Calculated properties

With HSE06, we obtain for ordered Sr0.5Ca0.5S [No. 166] ((10-10) biaxial strain, ε∥ = +3%, ε⊥ = 0) a calculated energy band gap of 3.47 eV.

Calculations on ordered In0.5Ga0.5P [No. 156] (pressurized to 1 GPa) with GW (G₀W₀@PBE) yield a calculated energy band gap of 1.34 eV. Experiment gives In0.5Ga0.5P (alloy, F-43m) at ambient pressure a band gap of 1.98 eV.

Calculations on Ga2AlP3 [No. 21] (using the Ga2AlAs3 cell parameters) with HSE06 yield a calculated energy band gap of 2.14 eV.

Calculations on Ni2In-type SrF2 with DD-r2SCANH yield a calculated energy band gap of 11.04 eV.

Calculations on Mg3N2 [No. 167] (pressurized to 16 GPa) with DD-RSH-CAM yield a calculated energy band gap of 3.32 eV. As measured, Mg3N2 (anti-bixbyite, Ia-3) at ambient pressure has a band gap of 2.8 eV.

Calculations on RbK2AgO2 [No. 139] with HSE06 yield a calculated energy band gap of 2.64 eV.

Calculations on CdBe3SeTe3 [No. 38] with HSE03 yield a calculated energy band gap of 2.45 eV.

Calculations on hexagonal Ni3In (-0.8% axial strain in the [1-100] direction) with rev-vdW-DF2 yield a calculated energy band gap of 0.00 eV. Measurements on unstrained Ni3In (P63/mmc) find a band gap of 0 eV (a metal, no gap).

With HSE06, we obtain for TiW2N3 [No. 186] (using the TiNb2N3 cell parameters) a calculated energy band gap of 0.00 eV.

With PBEsol+DMFT, we obtain for FeIr4Ge3 [No. 123] a calculated energy band gap of 0.00 eV.

With WC, we obtain for YRhPtZn [No. 216] a calculated energy band gap of 0.00 eV.

Calculations on Ir5Ni [P4/mmm] with HSE12s yield a calculated energy band gap of 0.00 eV.

With r²SCAN, we obtain for ScInO3 [No. 62] a calculated energy band gap of 3.58 eV.

Calculations on Mg2In [No. 139] with optB88-vdW yield a calculated energy band gap of 0.00 eV. Measurements on Mg2In (P-62m) find a band gap of 0 eV (a metal, no gap).

Calculations on InTaO4 [No. 65] (+2% axial strain in the [100] direction) with GLLB-SC yield a calculated energy band gap of 4.74 eV.

Calculations on Cu2CdPbS2Se2 [Fmm2] (on the lattice of Cu2CdVS2Se2) with PBEsol yield a calculated energy band gap of 0.00 eV.

With PBEsol+DMFT, we obtain for BaRhO2 [No. 63] a calculated energy band gap of 0.00 eV.

Calculations on ordered Mg0.25Cd0.75Se0.25Te0.75 [No. 160] with HSE06 yield a calculated energy band gap of 1.65 eV.

With HSE06, we obtain for Sr3MoO6 [C2/m] a calculated energy band gap of 3.66 eV.

Calculations on ordered GeS0.75Se0.75Te0.5 [No. 156] with r2SCAN+rVV10 yield a calculated energy band gap of 0.00 eV.

With OFR2, we obtain for ordered InP0.25Sb0.75 [No. 160] ((0001) plane strained biaxially by -1.5%) a calculated energy band gap of 0.00 eV.

Calculations on ZrPd2Au [No. 139] (pressurized to 20 GPa) with HSE06 yield a calculated energy band gap of 0.00 eV.

Calculations on TiAgZnCd [No. 99] with HISS yield a calculated energy band gap of 0.00 eV.

With AM05, we obtain for W2MoGeC4 [No. 156] ((11-20) plane strained biaxially by -1%) a calculated energy band gap of 0.00 eV.